First-principles data

Calculations on the Pt-Au compound Pt2Au (Fd-3m, no. 227) with r2SCAN+rVV10 (remark: doubtful) yield a N(E) within ~0.2 eV of E_F of 0.438 states/eV per atom.
With GGA-PBEsol, we obtain for La2Rh2Sb (Immm) a N(E) within ~0.2 eV of E_F of 0.531 states/eV per atom, a Voigt–Reuss–Hill shear modulus of 25.75 GPa, an aggregate Young's modulus Y (VRH) of 71.34 GPa, a directionally averaged bare plasma frequency of 3.352 eV, a bulk resistivity × MFP, directional mean of 20.45 10⁻¹⁶ Ω m² and a VRH Poisson's ratio of 0.385.
With optB86b-vdW, we obtain for the Co-Ni-Cu-Sn compound CoNiCuSn2 (P3m1, no. 156) (+2% equibiaxial strain in (11-20)) a N(E) within ~0.2 eV of E_F of 0.598 states/eV per atom, an energy relative to the unstrained structure of 7.420 meV/atom and a ⟨σ_∥⟩ (tension positive) of 3.703 GPa.
With TM, we obtain for the Mg-Ti-Au-Cu compound MgTiAuCu (F-43m, no. 216) a N(E) within ~0.2 eV of E_F of 0.558 states/eV per atom and an average Fermi velocity of 3.700 10⁵ m/s.
Calculations on the Cu-In-Sn compound CuInSn (P4/nmm, no. 129) with GGA-PBEsol yield a N(E) within ~0.2 eV of E_F of 0.393 states/eV per atom, a Voigt–Reuss–Hill shear modulus of 26.11 GPa, an aggregate Young's modulus Y (VRH) of 69.77 GPa, a directionally averaged bare plasma frequency of 7.314 eV, an ab-plane unscreened plasma frequency of 7.441 eV and a free-carrier plasma energy in the c direction of 7.055 eV.
Calculations on TiVW (I4mm) with HSE yield a N(E) within ~0.2 eV of E_F of 1.076 states/eV per atom and an average Fermi velocity of 3.884 10⁵ m/s.
With optB88-vdW+SOC, we obtain for BaSrCaFeSe6 (F-43m, no. 216) a N(E) within ~0.2 eV of E_F of 0.893 states/eV per atom, a maximum site-projected spin moment of 1.961 Bohr magnetons and a max. abs. orbital moment on a single atom of 0.124 Bohr magnetons.
With r²SCAN, we obtain for Zr3C2 (R-3m) a N(E) within ~0.2 eV of E_F of 0.427 states/eV per atom, a directionally averaged bare plasma frequency of 3.172 eV, an ab-plane unscreened plasma frequency of 3.497 eV, a free-carrier plasma energy in the c direction of 2.394 eV, a bulk resistivity × MFP, directional mean of 20.82 10⁻¹⁶ Ω m² and a basal-plane ρλ of 17.28 10⁻¹⁶ Ω m².
Calculations on the Ba-Sc-Mg-In compound BaScMg2In2 (P-3m1, no. 164) with GGA-PBEsol yield a N(E) within ~0.2 eV of E_F of 0.680 states/eV per atom, a Voigt–Reuss–Hill shear modulus of 26.10 GPa, an aggregate Young's modulus Y (VRH) of 64.16 GPa, an elastic modulus C11 of 87.01 GPa, an elastic modulus C12 of 29.92 GPa and an elastic modulus C13 of 17.30 GPa.
With HSE, we obtain for Ti2CP (P6_3/mmc, no. 194) a N(E) within ~0.2 eV of E_F of 0.428 states/eV per atom.
With GGA-PBEsol, we obtain for CuGeNS (P6_3mc, no. 186) a N(E) within ~0.2 eV of E_F of 0.185 states/eV per atom.
With LDA (VWN), we obtain for TiPS (P4/nmm, no. 129) a N(E) within ~0.2 eV of E_F of 0.497 states/eV per atom.
With BEEF-vdW, we obtain for the Pt-Mn compound PtMn (Pm-3m, no. 221) (remark: not the ground state) a N(E) within ~0.2 eV of E_F of 0.531 states/eV per atom, an average Fermi velocity of 6.570 10⁵ m/s, a spin polarization P close to the Fermi level of -37.23 % and a maximum site-projected spin moment of 3.983 Bohr magnetons. Measurements on PtMn (P4/mmm) find an ordered moment of 4.3 μB (powder, for Mn, 295 K, neutron diffraction).
Calculations on hexagonal Ni3Sn (-0.8% equibiaxial strain in (0001)) with r²SCAN yield a N(E) within ~0.2 eV of E_F of 0.566 states/eV per atom, an energy relative to the unstrained structure of 1.777 meV/atom and a ⟨σ_∥⟩ (tension positive) of -2.879 GPa.
Calculations on A15 Nb3Ge (Pm-3n) with HSE yield a N(E) within ~0.2 eV of E_F of 1.154 states/eV per atom.
With v2-sregTM, we obtain for ordered Ba0.5Sr1.5Zn (P4mm, no. 99) (-1% uniaxial strain parallel to [001]) a N(E) within ~0.2 eV of E_F of 0.887 states/eV per atom.
With GGA-PBEsol, we obtain for the Zr-Au-Cu-Zn compound ZrAuCuZn (F-43m, no. 216) a N(E) within ~0.2 eV of E_F of 0.354 states/eV per atom, an average Fermi velocity of 5.441 10⁵ m/s, a Voigt–Reuss–Hill shear modulus of 25.74 GPa, an aggregate Young's modulus Y (VRH) of 72.93 GPa, an elastic modulus C11 of 159.9 GPa and an elastic modulus C12 of 137.9 GPa.
Calculations on the Pt-Pd compound Pt3Pd (I4/mmm, no. 139) ((001) plane strained biaxially by +3%, remaining dimensions unchanged) with AM05 yield a N(E) within ~0.2 eV of E_F of 1.921 states/eV per atom, an average Fermi velocity of 2.879 10⁵ m/s, an energy relative to the unstrained structure of 41.94 meV/atom and a ⟨σ_∥⟩ (tension positive) of 14.16 GPa.
With r2SCAN-L, we obtain for the tantalum boride TaB (Cmcm, no. 63) ([100]–[010] shear strain: +4.5%) a N(E) within ~0.2 eV of E_F of 0.209 states/eV per atom, an average Fermi velocity of 6.460 10⁵ m/s, an energy relative to the unstrained structure of 17.20 meV/atom and a shear stress σ_s of 10.89 GPa.
With HSE, we obtain for SrMg2Pb2 (I4/mmm) (remark: doubtful) a N(E) within ~0.2 eV of E_F of 0.384 states/eV per atom.
With WC+SOC, we obtain for the Fe-Zn compound FeZn (Pm-3m, no. 221) a N(E) within ~0.2 eV of E_F of 1.005 states/eV per atom, an average Fermi velocity of 3.007 10⁵ m/s and a maximum site-projected spin moment of 2.297 Bohr magnetons.
With HISS, we obtain for TiTaN (P4/mmm) a N(E) within ~0.2 eV of E_F of 0.197 states/eV per atom and an average Fermi velocity of 5.491 10⁵ m/s.
With vdW-DF2, we obtain for ordered Sn0.25Ge0.75 (R3m, no. 160) (+1% equibiaxial strain in (0001)) a N(E) within ~0.2 eV of E_F of 0.159 states/eV per atom, an average Fermi velocity of 5.524 10⁵ m/s, an energy relative to the unstrained structure of 1.426 meV/atom and a ⟨σ_∥⟩ (tension positive) of 0.828 GPa.
With LDA, we obtain for the barium iridium palladium oxide Ba2IrPdO6 (Fm-3m, no. 225) (using the Ba2IrNiO6 cell parameters) a N(E) within ~0.2 eV of E_F of 1.184 states/eV per atom.